With PBEsol, we obtain for Rb4Na2AsP (space group P-6m2) a calculated smallest direct gap of 0.208 eV.
Calculations on TiWS2Se2 (space group Cm) with r2SCAN+rVV10 yield a density of states within about 0.2 eV of the Fermi level of 0.455 states/eV per atom.
Calculations on K3NaN4I2 (space group No. 8) with r2SCAN (remark: without LO-TO splitting) yield a top optical phonon of 1939 cm-1.
With r2SCAN, we obtain for niobium diboride (space group No. 59) a density of 5.991 g/cm³, a mean distance to the nearest neighbour of 1.997 Å, a lattice constant a of 2.999 Å, a lattice constant b of 4.845 Å, a lattice constant c of 4.370 Å and a mean distance from the Nb site to its 8 nearest neighbours of 2.401 Å. When NbB2 (hexagonal, P6/mmm) is measured, the density is 6.8 g/cm³ (298 K).
Calculations on the Hf-Zn-Cu-Al compound HfZnCuAl (space group No. 216) with PBEsol yield an energy of formation of -0.22 eV/atom.
With LDA, we obtain for Ti3GaC (titanium gallium carbide) (space group No. 63) (-2.4% strain applied along the [001] axis) a density of states within about 0.2 eV of the Fermi level of 0.726 states/eV per atom.
Calculations on the Ga-In-Bi compound GaInBi2 (space group No. 160) with N12-SX yield a calculated band gap of 0.00 eV.
With HSE06, we obtain for BeAg2TiSe4 (beryllium silver titanium selenide) (space group No. 82) (under 1 GPa pressure) a calculated smallest direct gap of 2.330 eV.
Calculations on FeC2N2SeS (space group No. 8) with r2SCAN+rVV10 (remark: not the ground state) yield a lowest optical phonon at the zone centre (negative if imaginary) of 93.25 cm⁻¹.
Calculations on K3AuSe2 (potassium gold selenide) (space group No. 167) with PBEsol yield a static permittivity of 7.1.
Calculations on gray arsenic with PET-OMAD-S (machine-learned potential) (remark: without LO-TO splitting) yield a top optical phonon of 232 cm-1. In experiments on As (R-3m), the highest zone-centre phonon is 255.7 cm⁻¹ (single crystal, Raman scattering at room temperature).
Calculations on the Cu-Ni-Sn compound Cu3Ni3Sn2 (space group No. 69) with HISS+SOC (remark: doubtful: it relaxed to a cell whose proportions differ from the given one's by over 8%) yield a density of states within about 0.2 eV of the Fermi level of 0.322 states/eV per atom.